Simulation summary

Crystal & Symmetry & System & Functional & Remark & Result & observed \\
\hline
Ga4PAs2Sb & Pmm2 & - & r2SCAN & - & volume per atom 23.5 Å³ per atom & - \\
Al2InP2Sb & Cm & - & LDA & without LO-TO splitting & highest-frequency Γ mode without LO–TO splitting 440 cm-1 & - \\
Ti3InSi2 & P4/mmm & - & vdW-DF3-opt1 & - & computed E_gap 0.00 eV & - \\
GaIn2PSb2 & P3m1 & - & WC & doubtful: it includes the strain energy of another functional's geometry & ΔHf -0.10 eV/atom & - \\
Pt3Ru & Pm-3m & - & HSE06 & - & average DOS within approximately ±0.4 eV of the Fermi level 0.927 states/eV per atom & - \\
Ge2S10Sn3 & P-3m1 & biaxially strained by -2.4% in the (0001) plane & r2SCAN+rVV10 & - & computed direct band gap 1.265 eV & - \\
AlIr2Mo & P4/mmm & - & HSE06 & - & computed E_gap 0.00 eV & - \\
Cd3LiO4Rb & Cm & - & MACE-MPA-0 (machine-learned potential) & - & bulk modulus 59 GPa & - \\
Al2CO & P-4m2 & biaxially strained by -2% in the (001) plane & r2SCAN & - & volume per atom 10.9 Å³ per atom & - \\
Zr2Au2GaAl & P-6m2 & - & LAK & - & computed E_gap 0.00 eV & - \\
Al2ScZn & F-43m & on the lattice of Mg2ScZn & r2SCAN & - & direction-averaged ωp 6.745 eV; direction-averaged ρλ 8.199 10⁻¹⁶ Ω m² & - \\
CdHgS2 & I-42d & - & optB88-vdW & - & computed E_gap 0.25 eV & - \\
Ti2Nb4Ni5Ru & I4mm & - & r2SCAN & - & density 8.482 g/cm³; mean nearest-neighbour (NN) spacing 2.601 Å; length of lattice vector a 4.000 Å; lattice constant c 21.09 Å; avg. distance from Ru to its 14 NNs 2.820 Å; avg. distance from Ni to its 14 NNs 2.836 Å & - \\
CrFeTa2 & Fm-3m & biaxially strained by +3% in the (001) plane & PBEsol & without LO-TO splitting & highest-frequency Γ mode without LO–TO splitting 293 cm-1 & - \\
Mg5S2Se3 & Imm2 & - & mBJ & - & electron effective mass m* 0.30 m_0 & - \\
Al3Pt2Sc & P6/mmm & - & r2SCAN & without LO-TO splitting & highest-frequency Γ mode without LO–TO splitting 520 cm-1 & - \\
CoCu2S4Si & Pc & - & PBEsol & not the ground state & lowest q = 0 optical phonon frequency ν_opt (minus sign if imaginary) 68.62 cm-1 & - \\
Y4CSeS2 & P2/m & - & PET-MAD-S 1.6 (machine-learned potential) & - & ΔHf -1.88 eV/atom & - \\
CN3RuW3 & P-6m2 & - & PET-OMAD-S (machine-learned potential) & - & lowest q = 0 optical phonon frequency ν_opt (minus sign if imaginary) -250.0 cm-1 & - \\
I4InNaRb2 & P2/m & - & r2SCAN & - & volume per atom 44.4 Å³ per atom & - \\
rock-salt AsIn & Fm-3m & - & PBEsol & without LO-TO splitting & highest-frequency Γ mode without LO–TO splitting 122 cm-1 & AsIn (F-43m): highest zone-centre phonon 214.8 cm⁻¹ \\
CHf2N3Ti2 & Imm2 & - & PBEsol & - & volume per atom 10.6 Å³ per atom & - \\
Cu3Sc2Zn & P-3m1 & - & r2SCAN & - & density 6.232 g/cm³; mean nearest-neighbour (NN) spacing 2.663 Å; length of lattice vector a 4.418 Å; lattice constant c 5.453 Å; avg. NN distance at the Cu site (8 neighbors) 2.717 Å & - \\
C54 Ge2Ti & - & biaxially strained by +2% in the (100) plane & r2SCAN & - & maximum distance from Ti to its first-shell neighbors 2.926 Å; strain perpendicular to the (100) plane -0.945 % & - \\